Calculated properties

[LDA] Cu1 H6 Ir1 Li2 (P-3m1): atomic volume = 9.1 Å3/atom
[PBEsol] Co1 N5 Zr4 (I4/m), in the ferromagnetic phase: atomic volume = 11.4 Å3/atom
[r2SCAN] Ir4 Mg1 Sc1 (F-43m), under uniaxial strain of -0.5% in the [111] direction: atomic volume = 16.4 Å3/atom
[rVV10] Ge1 Mn1 Ni1 (P6_3/mmc), ↑↑ spin arrangement: atomic volume = 12.8 Å3/atom
[BEEF-vdW] Hf4 Ni1 P1 (P4/mcc): atomic volume = 18.0 Å3/atom
[SevenNet-0 (machine-learned potential)] Pb7 S3 Se3 Te1 (R3m), under biaxial strain of +2% in the (0001) plane: atomic volume = 30.0 Å3/atom
[PBEsol] Al1 In2 P3 (Cm): atomic volume = 23.6 Å3/atom
[WC] Au2 In1 Pd1 (P3m1), under uniaxial strain of -1.5% in the [11-20] direction: atomic volume = 17.8 Å3/atom
[rev-vdW-DF2] VSn2TaTe7Se (Pm), at 2 GPa: atomic volume = 27.1 Å3/atom
[PET-OMat-S+D3(BJ) (machine-learned potential)] GaBr2I (C2/m), at 2 GPa: atomic volume = 32.1 Å3/atom
[PBEsol] Cu1 F6 Ga1 Rb1 (P312): atomic volume = 16.3 Å3/atom
[r2SCAN] Ba4 P1 Rh1 (C2/m), under biaxial strain of +1.6% in the (001) plane: atomic volume = 49.3 Å3/atom
[r2SCAN] Zr4AuCu (I422): atomic volume = 20.2 Å3/atom
[r²SCAN+D3(BJ)] C4H5BrClN3 (P-1), under biaxial strain of +3% in the (001) plane: atomic volume = 12.2 Å3/atom; vs measured: unstrained C4H5BrClN3 (P-1): volume 11.97 Å³/atom (158 K, diffraction)
[r2SCAN] Ge4 Nd1 Rh6 (P-6m2), at 8 gigapascals: atomic volume = 15.0 Å3/atom
[PBEsol] Pd4Co3Sn2 (C2/m): atomic volume = 14.3 Å3/atom
[PBEsol] Al7 Co1 Cu6 (P2/m), under biaxial strain of -1.5% in the (001) plane: atomic volume = 12.5 Å3/atom
[r2SCAN] L12-ordered Au3Cu: atomic volume = 16.1 Å3/atom; vs measured: volume 15.58 Å³/atom (diffraction)
[PBEsol] Al2 Ni1 Pt2 Ru3 (P4/mmm): atomic volume = 13.3 Å3/atom
[HSE06] Na3TeF (Pm-3m), +1% biaxial strain in the (001) plane: atomic volume = 20.9 Å3/atom
[PET-OMat-S+D3(BJ) (machine-learned potential)] CdS (cadmium sulfide) (R3m): atomic volume = 25.2 Å3/atom; vs measured: CdS (F-43m): volume 24.81 Å³/atom (diffraction)
[r2SCAN] Al8 Fe4 Hf1 (I4/mmm), at 7.5 gigapascals (remark: doubtful): atomic volume = 13.3 Å3/atom
[r2SCAN] Co2 In3 Zr3 (P-62m): atomic volume = 18.8 Å3/atom
[r²SCAN+D3(BJ)] As2 O2 S3 (C2/c): atomic volume = 19.4 Å3/atom